DFT results

r²SCAN predicts that AmAs (space group Fm$\bar{3}$m) has a net magnetic moment of 3.01 μB per atom.
DFT-LDA gives the (101) surface of NbRh (space group P4/mmm) (9.1 Å film) a work function of 4.86 eV.
rev-vdW-DF2 gives dicalcium cuprate (space group Immm) a density of states within about 0.4 eV of the Fermi level of 0.129 states/eV per atom.
GAM gives an Al dopant on a Zn site ($\mathrm{Al_{Zn}}$) in ZnAgSc$_4$ (space group P4/mmm) (1 in 4) a density of states within about 0.4 eV of the Fermi level of 1.360 states/eV per atom.
MVS predicts that a neutral O vacancy in Sr2OPo (space group P4/nmm) (32-atom cell) (remark: doubtful) has a net spin moment of the cell of 0.191 μB and a largest spin moment on one atom of 0.007 μB.
r²SCAN predicts that a (110)-oriented film of AlPt$_2$Ti (about 8 Å thick) has a density of states within about 0.2 eV of the Fermi level of 0.748 states/eV per atom.
GGA-PBEsol gives Ti$_4$Ba$_4$P$_7$N (space group I$\bar{4}$2m) a computed band gap of 0.00 eV.
SG4 gives a Pd dopant on a Si site ($\mathrm{Pd_{Si}}$) in Ni$_2$HfSi$_2$ (space group I4/mmm) (25% Pd) a density of states within about 0.4 eV of the Fermi level of 0.707 states/eV per atom.
GGA-PBEsol predicts that Sr3Pt4Zn4 (space group I-43m) has a density of states within about 0.4 eV of the Fermi level of 0.368 states/eV per atom, a shear modulus (Hill average) of 22.42 GPa, a Young's modulus (Hill average) of 61.43 GPa, an elastic constant C11 of 123.3 GPa, an elastic constant C12 of 56.59 GPa and an elastic constant C44 of 17.09 GPa.
HSE gives As substituting for N in Ca3ZnN (space group Pm-3m) (1 in 8) a density of states within about 0.4 eV of the Fermi level of 0.442 states/eV per atom.
r²SCAN gives a Pt dopant on a Rh site ($\mathrm{Pt_{Rh}}$) in cubic Laves phase Rh$_2$La (1 in 16) a lattice constant a of 7.661 Å, a mean distance from the doped site to its 6 nearest neighbours of 2.717 Å and a change in volume per atom of 0.388 %.
HSE predicts that a N dopant on a C site ($\mathrm{N_{C}}$) in Sc$_8$C$_3$Se$_3$O (space group R$\bar{3}$m) (1 in 6) has a density of states within about 0.4 eV of the Fermi level of 0.306 states/eV per atom.
r2SCAN+rVV10 predicts that Pt substituting for Ni in Heusler LiNi2Ge (space group Fm-3m) (1 in 16) has a density of states within about 0.4 eV of the Fermi level of 0.566 states/eV per atom.
SevenNet-l3i5 (machine-learned potential) gives Ga$_2$NiSc (space group Cmcm) a volume of 15.7 Å³ per atom. Experimentally, it has a volume of 15.59 Å³/atom (diffraction).
GGA-PBEsol gives Ga$_3$PtLa (space group I4mm) a density of states within about 0.2 eV of the Fermi level of 0.461 states/eV per atom, a shear modulus (Hill average) of 39.43 GPa, a Young's modulus (Hill average) of 104.5 GPa, an elastic constant C11 of 144.0 GPa, an elastic constant C12 of 63.79 GPa and an elastic constant C13 of 83.45 GPa.
r²SCAN predicts that CsYSnCl6 (space group P312) has a computed band gap of 4.26 eV.
r²SCAN gives VNb$_2$Si$_2$ (space group P4/mbm) a volume of 15.0 Å³ per atom.
GGA-PBEsol gives SnSi$_2$N$_4$ (space group P2$_1$/m) a longitudinal speed of sound in a polycrystal of 7.976 km/s, a transverse speed of sound in a polycrystal of 3.865 km/s and an elastic Debye temperature of 559.7 K.
GGA-PBEsol gives the (010) facet of CdK$_2$SbH (space group P2$_1$/m) (7.2 Å film) an ionization potential of 3.45 eV.
r²SCAN gives the (10$\bar{1}$0) facet of CrLiRb$_2$Br$_6$ (space group P$\bar{3}$m1) (18.9 Å film) an ionization potential of 5.99 eV.
optPBE-vdW predicts that a W dopant on a Zr site ($\mathrm{W_{Zr}}$) in Zr$_3$ScO (space group R$\bar{3}$m) (1 in 21) (remark: doubtful: it includes the strain energy of another functional's geometry) has a substitution energy of 1.93 eV.
GGA-PBEsol gives ordered CdS0.2Se0.2Te0.6(010) (space group Cm) (4.4 Å thick film) an ionization potential of 5.57 eV.
vdW-DF2 predicts that an O dopant on a F site ($\mathrm{O_{F}}$) in MnCaCs$_2$F$_6$ (space group Fm$\bar{3}$m) (1 in 18) has a computed widest gap near the Fermi level of 1.128 eV and a computed gap between filled and empty levels of 1.128 eV.
r²SCAN gives Hg$_3$CdSTe$_3$ (space group R3m) a lattice constant a of 9.041 Å and a lattice constant c of 11.14 Å.
HSE06+D3(BJ) predicts that a two-dimensional crystal of Bi$_2$PoSe$_2$ (space group R3m) (1 layer) has a computed smallest direct gap of 1.327 eV and a hole mass (harmonic mean over directions) of 0.416 m_e.
optB88-vdW gives the (11$\bar{2}$0) facet of HfScN (space group P3m1) (6.4 Å film) a work function of 3.32 eV.
AM05 gives Sb substituting for S in ScInS2 (space group P63/mmc) (1 in 16) (remark: doubtful: it includes the strain energy of another functional's geometry) a substitution energy of 2.93 eV.
optB88-vdW predicts that a Hg dopant on a Ga site ($\mathrm{Hg_{Ga}}$) in Al$_3$Ga$_2$Sr$_2$Ba (space group P6$_3$/mmc) (1 in 8) has a density of states within about 0.4 eV of the Fermi level of 0.453 states/eV per atom.
HSE predicts that a neutral Nb-on-Cu antisite in NbRh2Cu (space group P4/mmm) (32-atom cell) has a density of states within about 0.4 eV of the Fermi level of 0.289 states/eV per atom.
SevenNet-l3i5+D3(BJ) (machine-learned potential) predicts that a sheet of Ga2Te5 (space group Cmc21) (1 layer) has a cleavage energy of 0.36 J/m².
GAM gives a neutral vacant As site ($\mathrm{Va_{As}}$) (3-fold site) in Pd$_3$Ba$_2$As$_3$ (space group Immm) (32-atom cell, from the pure elements) (remark: doubtful: it includes the strain energy of another functional's geometry) a formation energy of 1.21 eV.
r2SCAN+D4 predicts that the (100) facet of In$_5$AsSb$_4$ (space group I$\bar{4}$) (5.1 Å film) has an electron affinity of 4.10 eV.